First-principles data

Cu2Se2TeTi [Imm2] by PET-OMat-S (machine-learned potential) -> volume per atom 24 Å3/atom
HgPb3Te4 [R-3m] by PBEsol -> volume per atom 32 Å3/atom
KPSr [P4/nmm] by LAK -> E_f -0.8 eV atom⁻¹
w-InN, applied [1-100]–[11-20] shear of +3.38% by r2SCAN+D4 -> E_strained − E_unstrained 3.112 meV per atom, σ_shear 1.903 GPa
InLiNiZr [P4_222] by HISS+SOC (remark: doubtful: it includes the strain energy of another functional's geometry) -> relative energy E_rel (reference: F-43m ordering) 286.5 meV per atom
FeIr2V [Pmmm] by SevenNet-0 (machine-learned potential) -> volume per atom 14 Å3/atom
MgTe [P4_2/mnm], -0.5% strain applied along the [100] axis by RS-DDH -> calculated electronic band gap 3.6 eV [observed: unstrained MgTe (F-43m): band gap = 3.5 eV (quoted in the Experimental column of Table 1)]
Cd2Hg3S2Te3 [Imm2] by r2SCAN -> volume per atom 26 Å3/atom